Within MACE-MPA-0 (machine-learned potential), K2TaVO6 in P4/mmm (remark: without LO-TO splitting) is found to have a highest Γ-point phonon frequency of 753 cm^-1.
Within PBEsol, trigonal HfSi2C2Sn in P3m1 is found to have a volumetric mass density of 6.678 g/cm^3, a mean NN distance of 2.124 angstrom, a cell parameter a of 3.233 angstrom, a length of lattice vector c of 20.73 angstrom and a ⟨d⟩ from the Hf site to its 4 NNs of 2.788 angstrom.
Within PBE, a nanosheet of GeBi2Te4 is found to have a cell parameter a of 4.345 angstrom, a mean NN distance of 3.041 angstrom, a thickness excluding van der Waals radii of 11.35 angstrom, a distance from tellurium to the closest atom in its first coordination shell of 2.861 angstrom and a distance from tellurium to the furthest atom in its first coordination sphere of 3.346 angstrom.
When LiI (NaCl structure, Fm-3m) at ambient pressure is measured, the band gap is 6.1 eV. NaCl-type lithium iodide (under 2 GPa pressure) was studied in HSE06@PBE, where its calculated Eg (direct) equals 5.604 eV.
Within SevenNet-0+D3(BJ) (machine-learned potential), tetragonal TiZr2HfSe8 in I-42m (remark: without LO-TO splitting) is found to have a highest Γ-point phonon frequency of 243 cm^-1.
orthorhombic lead(II) zirconate in Pnma was studied in WC (remark: doubtful: it includes the strain energy of another functional's geometry), where its E_form equals -2.52 eV per atom.
Within PBE, orthorhombic ordered Zr0.5Ti0.5Si in Pmn2_1 (biaxially strained by +2% in the (010) plane) is found to have a cell parameter a of 3.804 angstrom, a lattice constant b of 6.660 angstrom, a length of lattice vector c of 5.288 angstrom, a volumetric mass density of 4.841 g/cm^3, a mean NN distance of 2.577 angstrom and a distance from zirconium to the closest atom in its first coordination shell of 2.742 angstrom.
cubic rubidium bromide in Pm-3m (shear strain of +2.25% between the [001] and [110] directions) was studied in LDA, where its ΔE vs. the undeformed cell equals 0.561 meV per atom and its stress in shear equals 0.255 GPa.
Within PBE, rhombohedral ScTiLa2O6 in R-3 is found to have a total magnetic moment per atom of 0.10 μB per atom.
Within PET-OMat-S (machine-learned potential), WMo3N4 in C2/m (-1.5% uniaxial strain along [010]) is found to have a ΔE vs. the undeformed cell of 3.401 meV per atom and a uniaxial stress (tension positive) of -7.194 GPa.
As measured, SiC (R3m) has a volume of 10.34 Å³/atom (27-layer polytype, diffraction). 27R-SiC in R3m was studied in PET-MAD-S 1.6 (machine-learned potential), where its average volume per atom equals 10.4 A^3/atom.
orthorhombic CuCoSb6 in Pmn2_1 (+4.5% axial strain along [010] at fixed cross-section) was studied in PBE+D3(BJ), where its DOS within ~0.4 eV of EF equals 0.527 states/eV per atom, its ΔE vs. the undeformed cell equals 12.48 meV per atom and its uniaxial stress (tension positive) equals 3.730 GPa.
As measured, In0.8Ga0.2P (alloy, F-43m) has a band gap of 1.54 eV (single crystal, 300 K, direct, absorption). Within PBEsol, rhombohedral ordered In0.8Ga0.2P in R3m is found to have a calculated bandgap of 0.47 eV.
trigonal ordered Ga0.5Al0.5As in P3m1 was studied in PBE, where its average volume per atom equals 23.6 A^3/atom.
Within rev-vdW-DF2, AlB4N3As2 in Cm is found to have a reciprocal of the direction-averaged inverse hole effective mass of 0.448 m0.
When Fe (Im-3m) is measured, the saturation moment per atom is 2.22 μB (bulk). cubic elemental iron in Im-3m was studied in LDA, where its total magnetic moment per atom equals 1.96 μB per atom.